{"compound": "ordered Hg0.25Cd0.5Zn0.25Se", "space_group": "I-4", "system": "temperature: 300", "method": "Boltzmann equation in r2SCAN+rVV10", "directionally averaged lattice thermal conductivity κ_L at 300 K from the r2SCAN phonon BTE [W m⁻¹ K⁻¹]": 1.32, "lowest directional κ_L at 300 K (r2SCAN, phonon BTE) [W m⁻¹ K⁻¹]": 1.09, "lattice thermal conductivity anisotropy ratio κ_max/κ_min at 300 K (BTE, r2SCAN)": 1.32, "mean fractional phonon linewidth ⟨Γ/ω⟩ at T = 300 K from vdW-corrected r²SCAN [%]": 3.7, "coherence fraction κ_C/(κ_P + κ_C) at 300 K from r2SCAN BTE calculations [%]": 8.23}
{"compound": "Ge3AsP3", "space_group": "Pnma", "system": "temperature: 300", "method": "Boltzmann equation in r2SCAN", "directionally averaged lattice thermal conductivity κ_L at 300 K from the r2SCAN phonon BTE [W m⁻¹ K⁻¹]": 16.52, "r2SCAN phonon thermal conductivity κ_ph in the direction of poorest heat conduction at 300 K [W m⁻¹ K⁻¹]": 3.37, "κ_ph anisotropy (most conductive over least conductive direction) at T = 300 K in r2SCAN": 11.3, "mean relative phonon linewidth at 300 K (r2SCAN) [%]": 0.3, "coherence fraction κ_C/(κ_P + κ_C) at 300 K from r2SCAN BTE calculations [%]": 0.31}
{"compound": "CuZn2Au3Si2Te8", "space_group": "P-4", "system": "temperature: 300", "method": "Boltzmann equation in r2SCAN", "directionally averaged lattice thermal conductivity κ_L at 300 K from the r2SCAN phonon BTE [W m⁻¹ K⁻¹]": 0.34, "average phonon linewidth-to-frequency ratio at 300 K from the Boltzmann transport equation with r2SCAN [%]": 7.65}
{"compound": "ordered Mg0.375Cd0.625Sb", "space_group": "P1", "system": "temperature: 300", "method": "Boltzmann equation in r2SCAN+rVV10", "directionally averaged lattice thermal conductivity κ_L at 300 K from the r2SCAN phonon BTE [W m⁻¹ K⁻¹]": 1.36, "lowest directional κ_L at 300 K (r2SCAN, phonon BTE) [W m⁻¹ K⁻¹]": 1.22, "lattice thermal conductivity anisotropy ratio κ_max/κ_min at 300 K (BTE, r2SCAN)": 1.25, "average phonon linewidth-to-frequency ratio at 300 K from the Boltzmann transport equation with r2SCAN [%]": 3.70, "coherence fraction κ_C/(κ_P + κ_C) at 300 K from r2SCAN BTE calculations [%]": 10.00}
{"compound": "ordered Na0.5Li0.5BaBS3", "space_group": "P21/c", "system": "temperature: 300", "method": "Boltzmann equation in r2SCAN", "directionally averaged lattice thermal conductivity κ_L at 300 K from the r2SCAN phonon BTE [W m⁻¹ K⁻¹]": 0.75, "lowest directional κ_L at 300 K (r2SCAN, phonon BTE) [W m⁻¹ K⁻¹]": 0.58, "lattice thermal conductivity anisotropy ratio κ_max/κ_min at 300 K (BTE, r2SCAN)": 1.48, "mean relative phonon linewidth at 300 K (r2SCAN) [%]": 4.7, "relative coherence contribution to the lattice thermal conductivity at 300 K (r2SCAN) [%]": 29}
{"compound": "ordered W0.5Mo0.5S2", "space_group": "P-6m2", "system": "temperature: 300", "method": "Boltzmann equation in r2SCAN+rVV10", "directionally averaged lattice thermal conductivity κ_L at 300 K from the r2SCAN phonon BTE [W m⁻¹ K⁻¹]": 95.80, "lowest directional κ_L at 300 K (r2SCAN, phonon BTE) [W m⁻¹ K⁻¹]": 1.76, "r2SCAN+rVV10 anisotropy ratio (max/min) of the lattice thermal conductivity at 300 K": 81.3, "mean fractional phonon linewidth ⟨Γ/ω⟩ at T = 300 K from vdW-corrected r²SCAN [%]": 0.2, "coherence fraction κ_C/(κ_P + κ_C) at 300 K from r2SCAN BTE calculations [%]": 0.04}
{"compound": "CuAu3O6", "space_group": "P1", "system": "temperature: 300", "method": "Boltzmann equation in r2SCAN", "directionally averaged lattice thermal conductivity κ_L at 300 K from the r2SCAN phonon BTE [W m⁻¹ K⁻¹]": 27.81, "lowest directional κ_L at 300 K (r2SCAN, phonon BTE) [W m⁻¹ K⁻¹]": 14.66, "lattice thermal conductivity anisotropy ratio κ_max/κ_min at 300 K (BTE, r2SCAN)": 2.50, "average phonon linewidth-to-frequency ratio at 300 K from the Boltzmann transport equation with r2SCAN [%]": 0.49, "coherence fraction κ_C/(κ_P + κ_C) at 300 K from r2SCAN BTE calculations [%]": 0.20}
{"compound": "Nb2SiTe4", "space_group": "P-1", "system": "temperature: 300", "method": "Boltzmann equation in r2SCAN+rVV10", "directionally averaged lattice thermal conductivity κ_L at 300 K from the r2SCAN phonon BTE [W m⁻¹ K⁻¹]": 12.77, "vdW-corrected r2SCAN phonon thermal conductivity κ_ph in the direction of poorest heat conduction at 300 K [W m⁻¹ K⁻¹]": 1.77, "lattice thermal conductivity anisotropy ratio κ_max/κ_min at 300 K (BTE, r2SCAN)": 10.80, "mean fractional phonon linewidth ⟨Γ/ω⟩ at T = 300 K from vdW-corrected r²SCAN [%]": 0.7, "coherence fraction κ_C/(κ_P + κ_C) at 300 K from r2SCAN BTE calculations [%]": 0.81}
{"compound": "ZnAl2GeN4", "space_group": "Pmn21", "system": "temperature: 300", "method": "Boltzmann equation in r2SCAN", "directionally averaged lattice thermal conductivity κ_L at 300 K from the r2SCAN phonon BTE [W m⁻¹ K⁻¹]": 72.84, "r2SCAN phonon thermal conductivity κ_ph in the direction of poorest heat conduction at 300 K [W m⁻¹ K⁻¹]": 63.6, "lattice thermal conductivity anisotropy ratio κ_max/κ_min at 300 K (BTE, r2SCAN)": 1.22, "average phonon linewidth-to-frequency ratio at 300 K from the Boltzmann transport equation with r2SCAN [%]": 0.43, "coherence fraction κ_C/(κ_P + κ_C) at 300 K from r2SCAN BTE calculations [%]": 0.21}
{"compound": "ZnSiSb2", "space_group": "I-42d", "system": "temperature: 300", "method": "Boltzmann equation in r2SCAN", "directionally averaged lattice thermal conductivity κ_L at 300 K from the r2SCAN phonon BTE [W m⁻¹ K⁻¹]": 20.55, "lowest directional κ_L at 300 K (r2SCAN, phonon BTE) [W m⁻¹ K⁻¹]": 19.80, "lattice thermal conductivity anisotropy ratio κ_max/κ_min at 300 K (BTE, r2SCAN)": 1.06, "average phonon linewidth-to-frequency ratio at 300 K from the Boltzmann transport equation with r2SCAN [%]": 0.53, "coherence fraction κ_C/(κ_P + κ_C) at 300 K from r2SCAN BTE calculations [%]": 0.64}
{"compound": "MgAgSb", "space_group": "I-4c2", "system": "temperature: 300", "method": "Boltzmann equation in r2SCAN+rVV10", "directionally averaged lattice thermal conductivity κ_L at 300 K from the r2SCAN phonon BTE [W m⁻¹ K⁻¹]": 0.52, "lowest directional κ_L at 300 K (r2SCAN, phonon BTE) [W m⁻¹ K⁻¹]": 0.52, "lattice thermal conductivity anisotropy ratio κ_max/κ_min at 300 K (BTE, r2SCAN)": 1.05, "mean fractional phonon linewidth ⟨Γ/ω⟩ at T = 300 K from vdW-corrected r²SCAN [%]": 6.7, "coherence fraction κ_C/(κ_P + κ_C) at 300 K in vdW-corrected r2SCAN [%]": 42, "measured": "thermal conductivity 0.85 W/(m K) (300 K, less the electrons' part, fit to measured lattice thermal conductivity)"}
{"compound": "Sr3WO6", "space_group": "P21/c", "system": "temperature: 300", "method": "Boltzmann equation in r2SCAN", "directionally averaged lattice thermal conductivity κ_L at 300 K from the r2SCAN phonon BTE [W m⁻¹ K⁻¹]": 1.78, "lowest directional κ_L at 300 K (r2SCAN, phonon BTE) [W m⁻¹ K⁻¹]": 1.68, "lattice thermal conductivity anisotropy ratio κ_max/κ_min at 300 K (BTE, r2SCAN)": 1.15, "mean relative phonon linewidth at 300 K (r2SCAN) [%]": 4.6, "relative coherence contribution to the lattice thermal conductivity at 300 K (r2SCAN) [%]": 26}
{"compound": "MgSb2", "space_group": "I4122", "system": "temperature: 300", "method": "Boltzmann equation in r2SCAN+rVV10", "directionally averaged lattice thermal conductivity κ_L at 300 K from the r2SCAN phonon BTE [W m⁻¹ K⁻¹]": 3.48, "lowest directional κ_L at 300 K (r2SCAN, phonon BTE) [W m⁻¹ K⁻¹]": 3.09, "lattice thermal conductivity anisotropy ratio κ_max/κ_min at 300 K (BTE, r2SCAN)": 1.37, "average phonon linewidth-to-frequency ratio at 300 K from the Boltzmann transport equation with r2SCAN [%]": 1.11, "coherence fraction κ_C/(κ_P + κ_C) at 300 K from r2SCAN BTE calculations [%]": 1.45}
{"compound": "zinc-blende CdS", "system": "temperature: 300", "method": "Boltzmann equation in r2SCAN", "directionally averaged lattice thermal conductivity κ_L at 300 K from the r2SCAN phonon BTE [W m⁻¹ K⁻¹]": 15.02, "lowest directional κ_L at 300 K (r2SCAN, phonon BTE) [W m⁻¹ K⁻¹]": 15.02, "lattice thermal conductivity anisotropy ratio κ_max/κ_min at 300 K (BTE, r2SCAN)": 1.00, "mean relative phonon linewidth at 300 K (r2SCAN) [%]": 0.8, "coherence fraction κ_C/(κ_P + κ_C) at 300 K from r2SCAN BTE calculations [%]": 0.69, "measured": "CdS (P63mc): thermal conductivity 20 W/(m K) (283 K, handbook value)"}
{"compound": "Ag2CdGa12Te20", "space_group": "R3", "system": "temperature: 300", "method": "Boltzmann equation in r2SCAN+rVV10", "directionally averaged lattice thermal conductivity κ_L at 300 K from the r2SCAN phonon BTE [W m⁻¹ K⁻¹]": 0.75, "lowest directional κ_L at 300 K (r2SCAN, phonon BTE) [W m⁻¹ K⁻¹]": 0.72, "lattice thermal conductivity anisotropy ratio κ_max/κ_min at 300 K (BTE, r2SCAN)": 1.13, "mean fractional phonon linewidth ⟨Γ/ω⟩ at T = 300 K from vdW-corrected r²SCAN [%]": 1.9, "coherence fraction κ_C/(κ_P + κ_C) at 300 K in vdW-corrected r2SCAN [%]": 13}
{"compound": "α-MgCl2", "system": "temperature: 300", "method": "Boltzmann equation in r2SCAN+rVV10", "directionally averaged lattice thermal conductivity κ_L at 300 K from the r2SCAN phonon BTE [W m⁻¹ K⁻¹]": 7.52, "lowest directional κ_L at 300 K (r2SCAN, phonon BTE) [W m⁻¹ K⁻¹]": 1.41, "r2SCAN+rVV10 anisotropy ratio (max/min) of the lattice thermal conductivity at 300 K": 7.5, "mean fractional phonon linewidth ⟨Γ/ω⟩ at T = 300 K from vdW-corrected r²SCAN [%]": 2.1, "coherence fraction κ_C/(κ_P + κ_C) at 300 K from r2SCAN BTE calculations [%]": 1.00}